## tetragonal Y5Cu4Ga in P4/mmm, #123, +1.2% strain applied along the [001] axis
PET-MAD-S 1.6 (machine-learned potential) results
volume: 21.2 Å³ per atom

## monoclinic Ga4TiO8 in C2/m, #12, at 4 GPa
DFT (PBEsol) results
volume: 10.9 Å³ per atom

## cubic tellurium(VI) fluoride in Im-3m, #229, at 6 GPa
rev-vdW-DF2 results
volume: 14.7 Å³ per atom

## rhombohedral sodium indate in R-3m, #166, -0.8% strain applied along the [1-100] axis
SevenNet-l3i5 (machine-learned potential) results
volume: 12.9 Å³ per atom

## monoclinic Ti4NbMo3Fe4 in P2/m, #10, at 4 GPa
PET-MAD-S 1.6 (machine-learned potential) results
volume: 14.2 Å³ per atom

## orthorhombic La2NiO4 in Cmce, #64, at 5 GPa
DFT (PBEsol) results
volume: 12.5 Å³ per atom
expt.: La2NiO4 (Cmce) at ambient pressure: volume = 13.39 Å³/atom (diffraction)

## tetragonal NiAuAg4 in P4/mmm, #123
DFT (PBEsol) results
volume: 18.4 Å³ per atom

## trigonal Cr3NbZr2N6 in P3m1, #156
DFT (PBEsol) results
volume: 9.9 Å³ per atom

## Fe2CoPt3 in Cmmm, at 10 GPa
PET-OMat-S (machine-learned potential) results
volume: 12.6 Å³ per atom

## orthorhombic Y2MoCo2 in Immm, #71
DFT (PBEsol) results
volume: 18.0 Å³ per atom

## orthorhombic HfRhP in Pnma, #62, ε_biax = -1.5% in the (001) plane
DFT (PBEsol) results
volume: 14.4 Å³ per atom

## hexagonal Cu6Ga2BiSb in P-6m2, #187
PET-OMAD-S (machine-learned potential) results
volume: 16.5 Å³ per atom